monoclinic InSeS (P2₁/c, monoclinic); DFT-PBEsol; lowest optical phonon frequency at Γ (imaginary shown as negative): 34.11 cm⁻¹; ⟨ε_∞⟩: 8.665; mean long-wavelength refractive index: 2.944
hexagonal tungsten disilicide (P6₂22, hexagonal), +1.6% [112̄0] uniaxial strain; DFT (LDA) (remark: without LO-TO splitting); highest optical phonon frequency at Γ: 427 cm⁻¹; vs lab value: WSi2 (I4/mmm): highest zone-centre phonon 450 cm⁻¹ (film, Raman scattering)
monoclinic Ge₃O₄ (P2₁/c, monoclinic), +1.5% strain along the [001] axis, no transverse cell relaxation; r²SCAN+rVV10; lowest optical phonon frequency at Γ (imaginary shown as negative): 105.8 cm⁻¹
trigonal SnPtS₂Se₂ (P3m1, trigonal); r²SCAN+D3(BJ); ρ: 6.659 g/cm^3; mean nearest-neighbor separation: 2.530 angstrom; a: 3.683 angstrom; lattice parameter c: 11.38 angstrom; ⟨d⟩ from the Sn site to its 6 NNs: 2.625 angstrom
trigonal SnSi₅C₆ (P31m, trigonal); DFT-HSE06; calculated band gap: 3.32 eV
tetragonal Hf₂CuGe (hafnium copper germanide) (P4/mmm, tetragonal); DFT-r2SCAN; ΔH_f: -0.31 eV/atom
wolframite-type indium vanadate (P2/c, monoclinic), +1.5% (001) biaxial strain; MACE-MPA-0 (machine-learned potential); atomic volume: 11.7 Å³ per atom; vs lab value: unstrained InVO4 (Cmcm): volume 13.53 Å³/atom (diffraction)
rock-salt ZnO (Fm-3m), +0.75% uniaxial strain along [001]; rigid-ion Morse (force field); atomic volume: 9.1 Å³ per atom; vs lab value: unstrained ZnO (P63mc): volume 11.90 Å³/atom (293 K, diffraction)
monoclinic Cs₂ScInTe₄ (cesium scandium indium telluride) (C2, monoclinic); DFT-r2SCAN; conduction-band effective mass: 0.64 m_0
LiIrTe2 (P-3m1); DFT-PBEsol; ΔH_f: -0.51 eV/atom
NbPtS3Se (P3m1); r²SCAN+rVV10; ρ: 6.397 g/cm^3; mean nearest-neighbor separation: 2.454 angstrom; a: 3.495 angstrom; lattice parameter c: 11.37 angstrom; ⟨d⟩ from the Nb site to its 6 NNs: 2.550 angstrom
rhombohedral Zn₃Al₂S₅Se (R3, rhombohedral), (0001) biaxial strain, ε_∥ = -1.5%, ε_⊥ = 0; DFT-HSE06; calculated band gap: 3.59 eV
trigonal ordered CdS₀.₅Te₀.₅ (P3m1, trigonal); DFT-PBEsol; atomic volume: 29.2 Å³ per atom
cubic TaNi₃ intermetallic (Pm3̄n, cubic); DFT-r2SCAN; ΔH_f: -0.25 eV/atom
HgCd3STe3 (Amm2); MACE-MPA-0 (machine-learned potential); atomic volume: 34.3 Å³ per atom
trigonal VTaCSe₂ (P3m1, trigonal), (112̄0) biaxial strain, ε_∥ = +1.5%, ε_⊥ = 0; r²SCAN+D3(BJ); mean nearest-neighbor separation: 2.314 angstrom; shortest Se–X distance (X in the first shell): 2.505 angstrom; distance from selenium to the furthest atom in its first coordination sphere: 2.605 angstrom
trigonal Se (P3121), +1.5% uniaxial strain along [1-100], other dimensions held; HSE06+D3 (remark: without LO-TO splitting); highest optical phonon frequency at Γ: 266 cm⁻¹; vs lab value: unstrained Se (trigonal, P3121): highest zone-centre phonon 233 cm⁻¹ (vibrational spectroscopy)
Ga2S3 (Imm2); AFQMC; E_coh per atom: 3.833 eV/atom; vs lab value: Ga2S3 (Cc): cohesive energy 3.92 eV per atom (heats of formation)
monoclinic Cu₂Ga₂Te₃S (C2, monoclinic); DFT-PBEsol; K_0: 62 GPa
hexagonal Cd₂MnTe₃ (cadmium manganese telluride) (P6₃mc, hexagonal); DFT-r2SCAN (remark: not the ground state); ρ: 5.360 g/cm^3; mean nearest-neighbor separation: 2.794 angstrom; a: 4.592 angstrom; lattice parameter c: 22.48 angstrom; ⟨d⟩ from the Te site to its 4 NNs: 2.812 angstrom
Al3BP3As (Pmm2), +1.5% biaxial strain in the (001) plane; DFT-r2SCAN (remark: doubtful); static dielectric constant κ: 10.4
ZrGaGe2 (I4/mmm); DFT-HSE06; lowest optical phonon frequency at Γ (imaginary shown as negative): 81.55 cm⁻¹
trigonal Mo₄Si₂CN (P3̄m1, trigonal); DFT-r2SCAN; atomic volume: 12.6 Å³ per atom
monoclinic Hf₂SnSSe₅ (Cm, monoclinic), +3% strain along the [010] axis, no transverse cell relaxation; r²SCANh; calculated band gap: 0.71 eV
monoclinic Cu₂Ga₂SeS₃ (C2, monoclinic); PET-OMAD-S (machine-learned potential); K_0: 79 GPa
Ga5P2AsBi2 (C2); PET-OMat-S (machine-learned potential); K_0: 51 GPa
orthorhombic PbSnSeS (Pmm2, orthorhombic); AM05; atomic volume: 26.4 Å³ per atom
orthorhombic ordered SnSe₁.₅S₀.₅ (Fmm2, orthorhombic); HISS; atomic volume: 24.8 Å³ per atom
tetragonal CsRbCd₂P₂ (cesium rubidium cadmium phosphide) (P4mm, tetragonal), +1.6% (001) biaxial strain; DFT-HSE06; perpendicular strain ε_⊥ along the (001) normal: -1.583 %
V3NbN4 (I4/mmm); DFT-HSE06; calculated band gap: 0.00 eV
monoclinic BaAg₂SnS₂Se₂ (C2, monoclinic), +2% (001) biaxial strain; DFT-PBEsol; strain-induced change in total energy: 3.070 meV/atom; mean in-plane normal stress in the tension-positive convention: 0.942 GPa
LaN (P63/mmc); DFT-PBEsol; atomic volume: 17.9 Å³ per atom; vs lab value: LaN (Fm-3m): volume 18.50 Å³/atom (diffraction)